## orthorhombic Sc₂SrSe₄ in Pnma, start: r²SCAN
G₀W₀@r²SCAN results
least direct gap by G0W0 from r2SCAN: 2.35 eV
excess of the least direct gap over the band gap by G0W0 from r2SCAN: 0.00 eV

## tetragonal GaRh₂Te in P4/nmm
PBE results
volume: 19.8 Å³ per atom

## triclinic Sn₃Sc₄O₁₂ in P1̄
HSE06 results
calculated least direct gap: 4.89 eV

## L12 Co₃Cr, (110) surface plane
PBE results
surface energy: 2.76 J/m²

## monoclinic CaH₄P₂O₄ in C2/c
a hybrid's calculation of manganese's light (HSE06 ΔSCF on r²SCAN+U's structure, scaled to measurement) results
energy of Mn²⁺'s emission: 2.12 eV

## monoclinic Li₃ScB₂O₆ in P2₁/c
r2SCAN results
volume: 9.6 Å³ per atom
experiment: volume 9.69 Å³/atom (293 K, diffraction)

## Si(001) + 2 Cl + 1 O (structure 295123)
PBEsol results
energy from the start: -0.71 eV

## tetragonal InPd₄ in I4/m, (121) surface plane
RPBE results
adsorption energy of O by RPBE: 1.73 eV
adsorption energy of OH by RPBE: 0.81 eV
adsorption energy of O less that of OH by RPBE: 0.91 eV